DFT results

ScInO$_{3}$ [R3c, no. 161] by vdW-DF-cx => heat of formation -2.8 eV/atom
RhAuCd$_{4}$ [P4/mmm, no. 123] by r²SCAN-L => volume 23 A^3/atom
orthorhombic Cu2GeSe3 [Imm2] by PBEsol => electronic density of states near the Fermi level (within about 0.4 eV) 0.196 states/eV per atom
MgAsP [C222, no. 21], (2,2) superlattice by r2SCAN => heat of formation -0.4 eV/atom
SrLiCuO$_{2}$ [Imma, no. 74], (1,1) superlattice by rigid-ion Morse (force field) (remark: doubtful: it relaxed to a cell whose proportions differ from the given one's by over 8%) => VRH shear modulus G 27.70 GPa, E$_{Hill}$ 72.39 GPa, highest Γ-point phonon frequency of the simulation cell 965.4 cm-1, Poisson's ratio (Voigt–Reuss–Hill average) 0.307, polycrystalline longitudinal elastic wave velocity v$_{l}$ 4.655 km/s, polycrystalline transverse sound velocity 2.458 km/s
SnPbTe2 [P-6m2], 4 + 4 superlattice by LDA => electronic density of states near the Fermi level (within about 0.4 eV) 0.159 states/eV per atom
ZnCrN$_{2}$ [P6$_{3}$mc, no. 186] by PET-OMat-S (machine-learned potential) => VRH shear modulus G 127.8 GPa, E$_{Hill}$ 327.3 GPa, elastic tensor component C$_{11}$ 487.4 GPa, elastic tensor component C$_{12}$ 206.2 GPa, elastic tensor component C$_{13}$ 61.54 GPa, elastic tensor component C$_{33}$ 602.1 GPa
AlAg [P-6m2], 1 + 1 superlattice by HISS => calculated band-gap energy 0.0 eV
In2AlGaSe6 [R3m], 2 + 2 superlattice by rev-vdW-DF2 => electron effective mass m* 0.11 m0
Ti$_{3}$Si [Pmmn, no. 59] by AM05 => optical reflectance for 589 nm light 57.13 %, n at 589 nm 3.589, optical constant k at λ = 589 nm 3.526, n at 193 nm 1.645, optical constant k at λ = 193 nm 2.338
BaSrOTe [Pma2, no. 28], (2,2) superlattice by SCAN => electron effective mass m* 0.38 m0
ZrVTe4 [P-3m1], 1 + 1 superlattice by r²SCAN+D3(BJ) => net magnetization 0.2 μ_B/atom
D022 VNi$_{3}$ [I4/mmm, no. 139] by r2SCAN => volume 11 A^3/atom; vs observed: volume 11.31 Å³/atom (diffraction)
CeSeBr [P4/nmm, no. 129] by PBEsol => mass per unit volume 6.547 g/cm³, nearest-neighbor distance averaged over all atoms 2.954 Å, unit cell dimension a 4.401 Å, c 7.831 Å, average distance from Br to its 8 nearest neighbors 3.090 Å
Mn$_{4}$FeCoNi$_{2}$ [Pmmm, no. 47], (1,1) superlattice by rev-vdW-DF2 (remark: doubtful) => electronic density of states near the Fermi level (within about 0.4 eV) 1.426 states/eV per atom, near-E$_{F}$ spin polarization 22.88 %, highest spin moment of any atom 1.081 Bohr magnetons
BaAg2 [P6/mmm] by v2-sregTM => optical reflectance for 589 nm light 61.88 %, n at 589 nm 1.563, optical constant k at λ = 589 nm 3.136, n at 193 nm 0.985, optical constant k at λ = 193 nm 1.343
YLu [P$\bar{6}$m2, no. 187], (3,3) superlattice by WC => electronic density of states near the Fermi level (within about 0.4 eV) 1.635 states/eV per atom
galena (lead(II) sulfide) by r2SCAN => unit cell dimension a 5.975 Å, mass per unit volume 7.450 g/cm³, nearest-neighbor distance averaged over all atoms 2.988 Å, average distance from S to its 6 nearest neighbors 2.988 Å; vs observed: a = 5.936 Å (galena), density 7.5 g/cm³ (cubic)
Fe6Al2N [P4/mmm] by r2SCAN (remark: doubtful: it includes the strain energy of another functional's geometry) => heat of formation -0.1 eV/atom
Rb$_{2}$CuP [Cmcm, no. 63] by PET-OMAD-S (machine-learned potential) => heat of formation -0.3 eV/atom
HfZrTi2Se2Te6 [Pm], 2 + 2 superlattice by r²SCAN+D3(BJ) => volume 28 A^3/atom
Cs$_{3}$Rb$_{3}$TeSe$_{5}$ [P31m, no. 157], (2,2) superlattice by N12-SX => calculated band-gap energy 1.9 eV
TiCoPtAl [Pmma, no. 51] by MACE-MPA-0 (machine-learned potential) => volume 14 A^3/atom
trigonal barium disilicide [P$\bar{3}$m1, no. 164] by MS-B86bl (remark: doubtful: it includes the strain energy of another functional's geometry) => heat of formation -0.3 eV/atom; vs observed: BaSi2 (Pnma): formation enthalpy -36.6 kcal/mol (298 K)